intermetallic Sr6Pd3Ga in #11 | r²SCAN | mean atomic volume 34 Å3/atom
intermetallic MgTiRuRh in #216 | r²SCAN | mean atomic volume 14 Å3/atom
intermetallic Ba2Ag4ZnIn3 in #115 | r²SCAN | mean atomic volume 26 Å3/atom
barium palladium rhenium oxide (Ba4PdRe2O12) in #12 | r²SCAN | mean atomic volume 14 Å3/atom
intermetallic Nb5Ga in #65 | r²SCAN | mean atomic volume 17 Å3/atom
intermetallic TaRhGa2 in #123 | r²SCAN | mean atomic volume 15 Å3/atom
manganese molybdenum fluoride (MnMoF5) in #15 | r2SCAN+U | mean atomic volume 15 Å3/atom
francium potassium thallium bromide (Fr2KTlBr6) in #225 | r2SCAN+rVV10 | mean atomic volume 39 Å3/atom
La2Ni2Cu3 in C2/m | r²SCAN | mean atomic volume 19 Å3/atom
In2BiTe in Cmcm | r2SCAN+rVV10 | mean atomic volume 33 Å3/atom
Ho6RhBi2 in P-62m | r2SCAN+rVV10 | mean atomic volume 27 Å3/atom
Na3ScCr2O6 in C2/m | r2SCAN+U | mean atomic volume 11 Å3/atom
chromium zinc nitride (Cr3Zn2N) in #213 | r²SCAN | mean atomic volume 12 Å3/atom
HgGeWO6 in #149 | r²SCAN | mean atomic volume 12 Å3/atom
intermetallic MgPdAu in #194 | r²SCAN | mean atomic volume 16 Å3/atom
intermetallic Ba2Au2Zn3 in #12 | r²SCAN | mean atomic volume 25 Å3/atom
Sm4Si2O7S3 in #141 | r²SCAN | mean atomic volume 15 Å3/atom [experiment: volume = 15.25 Å³/atom (diffraction)]
cesium potassium cadmium iodide (CsK2CdI5) in #140 | r2SCAN+rVV10 | mean atomic volume 42 Å3/atom
MgWTe3O12 in #3 | r²SCAN | mean atomic volume 14 Å3/atom
intermetallic Hf4IrGa3 in #25 | r²SCAN | mean atomic volume 18 Å3/atom
C16H14F6N4O6S2Te2 in #2 | r2SCAN+rVV10 | mean atomic volume 11 Å3/atom
indium tin sulfide (InSn2S3) in #71 | r²SCAN | mean atomic volume 24 Å3/atom
lithium thallium palladium bromide (Li2TlPdBr6) in #2 | r2SCAN+rVV10 | mean atomic volume 28 Å3/atom
scandium hafnium zirconium nitride (Sc4Hf3ZrN8) in #166 | r²SCAN | mean atomic volume 12 Å3/atom